DFT results

Calculations on rhombohedral C6H18B3Cl6N3Pb3 in R3c, No. 161 with HSE06+D3(BJ) (remark: doubtful) yield a reciprocal of the direction-averaged inverse hole effective mass of 1.908 m_0.
With RPA@r2SCAN, we obtain for orthorhombic ZnPd4La in Cmmm, No. 65 a ΔE_f of -0.73 eV per atom.
Calculations on cubic GaAu2Fe in Fm-3m, No. 225 with r²SCAN (remark: not the ground state) yield a calculated energy gap of 0.00 eV.
Calculations on trigonal Mg7PbS6Se2 in P3m1, No. 156 with r²SCAN yield an electron effective mass of 1.31 m_0.
Calculations on monoclinic C10F8 in P21/c, No. 14 with vdW-DF3-opt2 yield an atomic volume of 11.8 Å3/atom. In the lab, C10F8 (P21/c) shows a volume of 11.76 Å³/atom (100 K, diffraction).
Calculations on trippkeite copper(II) metaarsenite (under biaxial strain of -1.5% in the (110) plane) with rev-vdW-DF2 yield an atomic volume of 14.6 Å3/atom. When unstrained CuAs2O4 (P42/mbc) is measured, the volume is 14.69 Å³/atom (diffraction).
Calculations on orthorhombic Au3PdSr4 in Pmm2, No. 25 (+0.75% axial strain in the [001] direction) with PBEsol (remark: doubtful) yield a mean density of states in a window of roughly ±0.2 eV centred on E_F of 0.479 states/eV per atom.
Calculations on monoclinic Au5Mn2 in C2/m, No. 12 (antiferromagnetic order between adjacent (010) planes) with r²SCAN yield a total magnetic moment per atom of 0.00 μ_B/atom.
Calculations on AsOF in P21 (started as P21) with rev-vdW-DF2 yield a bulk modulus K of 15 GPa.
With PET-OMat-S (machine-learned potential), we obtain for monoclinic Sc3SbTe2 in C2/m, No. 12 (C2/m ordering) an isotropic shear modulus μ (Hill approximation) of 28.40 GPa, an E_Hill of 73.66 GPa, a largest normal-mode wavenumber at the simulation cell's Brillouin-zone center of 209.1 cm-1, a ΔE relative to the Immm configuration of -1.382 meV per atom, a ν (Hill average) of 0.297 and a longitudinal wave speed c_L in a polycrystal of 4.223 km/s.
Calculations on Ca3Ga4Pb2 in C2/m with PBEsol yield an average of the 3 shortest interatomic distances from the Pb site of 2.831 angstrom.
With PBEsol, we obtain for tetragonal PtCo4Mn3 in P-4m2, No. 115 (remark: doubtful) a unit-cell edge length a of 3.576 angstrom, a lattice parameter c of 7.074 angstrom, a D_calc of 10.93 g/cm3, a mean NN distance of 2.460 angstrom, a d_min(Pt–first shell) of 2.529 angstrom and a longest Pt bond length in the first coordination shell of 2.604 angstrom.
With r2SCAN+rVV10, we obtain for Fe5Co2Ni5 in C2/m (+3.38% shear strain between [010] and [001]) a total magnetic moment per atom of 1.79 μ_B/atom.
With PBEsol, we obtain for CeCuO3 in R-3c a mean density of states in a window of roughly ±0.2 eV centred on E_F of 0.575 states/eV per atom.
With LDA, we obtain for monoclinic TaCaO2 in C2/m, No. 12 (remark: doubtful: it includes the strain energy of another functional's geometry) a ΔE_f of -2.46 eV per atom.
Calculations on tetragonal SiH8 in I-4m2, No. 119 with LDA yield a calculated energy gap of 5.67 eV.
Calculations on orthorhombic CdLaCsTe3 in Cmcm, No. 63 (+1.5% axial strain along [100] at fixed cross-section) with PBEsol yield a calculated minimum vertical band gap of 1.675 eV.
Calculations on rhombohedral ordered GaAs0.8Sb0.2 in R-3m, No. 166 with PET-OMAD-S (machine-learned potential) yield a lowest zone-centre optic mode frequency (negative when imaginary) of 39.32 cm-1.
With r²SCAN, we obtain for tetragonal NiMoTi2 in P4/mmm, No. 123 (in the Ti2MoPd lattice) a bulk modulus K of 127 GPa.
With r2SCAN+D3(BJ), we obtain for tetragonal selenium(IV) oxide (SeO2) in I41/amd, No. 141 an atomic volume of 12.8 Å3/atom. In the lab, SeO2 (P42/mbc) shows a volume of 14.65 Å³/atom (173 K, diffraction).
Calculations on orthorhombic Sn3HfO8 in Cmmm, No. 65 (under biaxial strain of -2.25% in the (100) plane) with PBEsol (remark: without LO-TO splitting) yield a maximum zone-center phonon frequency (no LO-TO splitting) of 811 cm-1.
With r2SCAN+D3(BJ), we obtain for trigonal Se in P3121 (+1.5% uniaxial strain along [11-20]) an atomic volume of 27.2 Å3/atom. As measured, unstrained Se (P3121) has a volume of 26.10 Å³/atom (diffraction).
With PBEsol, we obtain for tetragonal AgKC2 in P42/mmc, No. 131 (remark: doubtful: two programs disagree under PBEsol) an atomic volume of 24.0 Å3/atom.
Calculations on orthorhombic Lu3LaAs4 in Cmmm, No. 65 with PET-OMat-S (machine-learned potential) yield an isotropic shear modulus μ (Hill approximation) of 47.28 GPa, an E_Hill of 117.7 GPa, a ν (Hill average) of 0.244, a longitudinal wave speed c_L in a polycrystal of 4.165 km/s, a polycrystalline shear wave velocity of 2.423 km/s and an elastic Debye temperature θ_D of 274.3 K.